C₁₀F₂₂ [P1̄] / r2SCAN+D3(BJ) / mean electron mass: 2.75 m_e
Co₃Al₂Si [P4/mmm], spin polarization neglected / PBEsol+SOC / density of states within about 0.4 eV of the Fermi level: 0.610 states/eV per atom / energy relative to the ferromagnetic start: 10.95 meV per Co atom
Ba₃SrNi₂As₂O₁₂ [P4̄m2] / DFT (PBEsol) / refractive index at 589 nm: 1.227 / extinction coefficient at 589 nm: 1.967 / refractive index at 193 nm: 2.240 / extinction coefficient at 193 nm: 0.263
Ti2Ag3 [I4/mmm] / r2SCAN meta-GGA / energy of formation: 0.07 eV/atom
TiGeO₄ [P4̄2₁m] / vdW-DF-cx / calculated band gap: 1.40 eV
ScAuSn [Pnma] / OFR2 / calculated band gap: 0.00 eV
In2Al4PSb5 [Cm] / HSE06 hybrid DFT / calculated band gap: 1.00 eV
PdPt₆Sn₄ [P3m1] / AM05 / density of states within about 0.4 eV of the Fermi level: 0.411 states/eV per atom
Co₄RhNi [P6̄m2] / r2SCAN+rVV10 / elastic constant C13: 136.4 GPa / elastic constant C33: 433.2 GPa / elastic constant C44: 98.96 GPa / largest spin moment on one atom: 1.980 μB / orbital moment of the most magnetic element: 0.076 μB / Poisson's ratio (Hill average): 0.305
BaCa₅Ir₂O₁₂ [P1] / SevenNet-l3i5 (machine-learned potential) / energy of formation: -2.08 eV/atom
W₂S₃Se [R3m], R3m site ordering, fraction of unlike pairs = 20% / HISS+SOC / calculated smallest direct gap: 1.160 eV
RuAgPtNiAl₄ [Pmmm] / vdW-DF-C09 (remark: doubtful: it includes the strain energy of another functional's geometry) / energy of formation: -0.61 eV/atom
chromium(III) telluride [R3̄] / DFT (PBEsol) (remark: without LO-TO splitting) / top optical phonon: 232 cm-1
VPt₂Se₆ [P3̄m1], with the lattice vectors of VPt₂S₆ / DFT-LDA / density of states within about 0.2 eV of the Fermi level: 0.397 states/eV per atom / spin polarisation near the Fermi level: 40.82 % / largest spin moment on one atom: 1.126 μB
W₃MoO₁₂ [Pmmm] / HSE06@PBE / calculated band gap: 1.94 eV
Ru₂NiGeSi₂ [P4/mmm] / HSE06 hybrid DFT / density of states within about 0.2 eV of the Fermi level: 0.265 states/eV per atom
Ni2In-type barium fluoride / TPSSh / onset of strong absorption (10 per μm): 8.236 eV / reflectance at 589 nm: 5.432 % / refractive index at 589 nm: 1.608 / extinction coefficient at 589 nm: 0.000 / refractive index at 193 nm: 1.751 / extinction coefficient at 193 nm: 0.000; vs experiment: BaF2 (Fm-3m): refractive index 1.4 (infrared)
C18H14O2Se2 [P-1], +1.5% biaxial strain in the (010) plane, other dimensions held / HSE06+D3(BJ) / calculated band gap: 1.23 eV
FeCuGa₂ [P4/mmm], -2.4% [001] uniaxial strain / DFT (PBEsol) / lattice constant a: 3.977 Å / lattice constant c: 3.133 Å / density: 8.675 g/cm³ / mean distance to the nearest neighbour: 2.531 Å / shortest distance from Fe to its first shell of neighbours: 2.531 Å / longest distance from Fe to its first shell of neighbours: 2.812 Å
SrIn₂ [P6/mmm] / DFT (PBEsol) (remark: doubtful) / density of states within about 0.2 eV of the Fermi level: 0.486 states/eV per atom
IrF4 [Fdd2], at 7.5 GPa / DFT-LDA / density of states within about 0.2 eV of the Fermi level: 0.723 states/eV per atom / spin polarisation near the Fermi level: -76.81 %
LiSb3O4Cl2 [Amm2] / r2SCAN meta-GGA / transverse speed of sound in a polycrystal: 2.302 km/s / elastic Debye temperature: 300.3 K
Ti4NiAg [P4/mmm], -1% biaxial strain in the (110) plane / rev-vdW-DF2 / density of states within about 0.2 eV of the Fermi level: 0.692 states/eV per atom
BaPtSi3 [I4mm], -1.5% biaxial strain in the (001) plane / WC / volume: 19.1 Å³/atom
Y6UO12 [R-3] / HSE06 hybrid DFT / calculated smallest direct gap: 3.821 eV
HfZr3P4 [P-6m2], P-6m2 order with 20% unlike pairs / r2SCAN meta-GGA / density: 6.465 g/cm³ / mean distance to the nearest neighbour: 2.609 Å / lattice constant a: 3.697 Å / lattice constant c: 25.01 Å
Ba2VO4 [I4/mmm] / r2SCAN meta-GGA / lowest optical phonon at the zone centre (negative if imaginary): -104.1 cm⁻¹
C4H7BrINS2 [Cc] / r2SCAN+D3(BJ) (remark: doubtful) / mean electron mass: 5.50 m_e
Sn₅STe₄ [Imm2], with the lattice vectors of Ge₅STe₄ / DFT-LDA / calculated band gap: 0.00 eV
manganese aluminum [P4/mmm], -2.25% [001] uniaxial strain / DFT (PBEsol) / volume: 12.7 Å³/atom
NiCu₄Al₂ [R3̄m], +2.4% [112̄0] uniaxial strain / HSE06 hybrid DFT / density of states within about 0.2 eV of the Fermi level: 0.257 states/eV per atom
KInS₂ [Pna2₁], (100) plane strained biaxially by -1% / PET-OMAD-S+D3(BJ) (machine-learned potential) / volume: 25.5 Å³/atom; vs experiment: unstrained KInS2 (C2/c): volume 27.91 Å³/atom (diffraction)